Nb2AsP (Imm2), [100], [010] shear strain component = +3.6% / PET-OMAD-S (machine-learned potential) / energy relative to the unstrained cell 10.35 meV/atom / shear stress 5.657 GPa
TiReS4 (P-3m1) / PBE+D3(BJ) / largest spin moment on one atom 0.373 μB
GeScSb3S7 (P3m1) / B3LYP / calculated band gap 1.60 eV
YBiV2O8 (I-4m2), ε_biax = +1.5% in the (110) plane / PBEsol / energy relative to the unstrained cell 2.888 meV/atom / mean in-plane stress, positive in tension 2.346 GPa
CoTi2 (Fm-3m) / PBE / lowest optical phonon at the zone centre (negative if imaginary) 235.2 cm⁻¹
Hg4SSeTe2 (Cm) / Stillinger-Weber (force field) / lowest optical phonon at the zone centre (negative if imaginary) 41.70 cm⁻¹
Al4As3P (P3m1) / HSE06@PBE / calculated band gap 2.35 eV
In3AlO6 (R3), +1.5% uniaxial strain along [1-100] / PBEsol / energy relative to the unstrained cell 1.686 meV/atom / uniaxial stress, positive in tension 3.252 GPa
InGaSe2 (P-6m2) / SevenNet-0+D3(BJ) (machine-learned potential) / bulk modulus 32 GPa
B3 MgTe / PBE / electron effective mass 0.17 electron masses
HgZnSTe (R3m) / PET-OMat-S (machine-learned potential) (remark: without LO-TO splitting) / highest zone-center phonon 240 cm⁻¹
27R-SiC (R3m), ε_biax = +1% in the (0001) plane / PBEsol / electron effective mass 0.38 electron masses; vs lab value: unstrained SiC (α, P63mc): electron mass = 0.6 m_e (averaged effective mass)
MnFe2 (P-3m1), -4.5% biaxial strain in the (0001) plane, other dimensions held / PET-OMat-S (machine-learned potential) (remark: without LO-TO splitting) / highest zone-center phonon 268 cm⁻¹
MgZn4O5 (I-4m2), ε_biax = +3% in the (110) plane / PBEsol / calculated smallest direct gap 0.853 eV; vs lab value: Zn0.8Mg0.2O (alloy, Fm-3m): smallest direct gap = 4.73 eV (film, abstract says band gap)
wurtzite InAs (P63mc) / r2SCAN / lowest optical phonon at the zone centre (negative if imaginary) 40.21 cm⁻¹
CsRbSnF6 (P3m1), +1% biaxial strain in the (10-10) plane / LDA / electron effective mass 0.67 electron masses
Ta3Cu (Pm-3m) / PET-OMat-S (machine-learned potential) / formation energy 0.13 eV per atom
BN (P63/mmc), atoms initially in the NiAs-type arrangement / HSE06 / calculated smallest direct gap 6.455 eV; vs lab value: BN (hexagonal (layered), P63/mmc): smallest direct gap = 6.42 eV (film, 300 K, photocurrent excitation spectroscopy)
Sn3Ge (P-4m2), -2.4% biaxial strain in the (001) plane / GFN1-xTB (tight binding) / volume 30.5 Å³ per atom
CrTiCN (Cm), +3.6% uniaxial deformation along [010] / PET-OMat-S (machine-learned potential) / energy relative to the unstrained cell 11.91 meV/atom / uniaxial stress, positive in tension 12.37 GPa
kappa-Fe3AlC (Pm-3m) / r2SCAN (remark: doubtful: it includes the strain energy of another functional's geometry) / formation energy 0.03 eV per atom
FeCoPt2 (P4/mmm) / r2SCAN / magnetic moment 1.46 μB per atom
CdZn3Te4 (P3m1) / PBE / volume 30.9 Å³ per atom
double perovskite LiSr2ReO6 (Fm-3m), +2% uniaxial deformation along [111] / PBE0 / calculated band gap 3.81 eV
ZrTiTe4, 2D form, strained -1.2% along both in-plane axes / PBE / work function 4.87 eV
SiO2 (P6222), +0.5% uniaxial deformation along [1-100] / AM05 / volume 13.9 Å³ per atom; vs lab value: unstrained SiO2 (P6222): volume = 13.23 Å³/atom (diffraction)
WMoSe4 (P-3m1), ε_biax = +3% in the (0001) plane / rev-vdW-DF2 / strain normal to the (0001) plane -1.365 %
MnCoB2 (I-4m2) / SevenNet-l3i5 (machine-learned potential) / volume 8.0 Å³ per atom
CsKY2Cd2N4 (I-42m), ε_biax = -0.8% in the (001) plane / r²SCAN+rVV10 / hole mass (harmonic mean over directions) 1.605 m_e
Heusler Co2MnGa (Fm-3m) / LDA / elastic Debye temperature 491.2 K; vs lab value: Debye temperature = 360 K (L21 full Heusler, single crystal, calorimetric, specific heat)
TaWAs2 (Pmm2), ε_biax = -3.6% in the (100) plane, all other strains zero / r2SCAN / mean distance to the nearest neighbour 2.509 Å / shortest distance from W to its first shell of neighbours 2.501 Å / longest distance from W to its first shell of neighbours 2.510 Å
MoSe2, sheet / LDA / mean in-plane Young's modulus of the sheet 118.5 N/m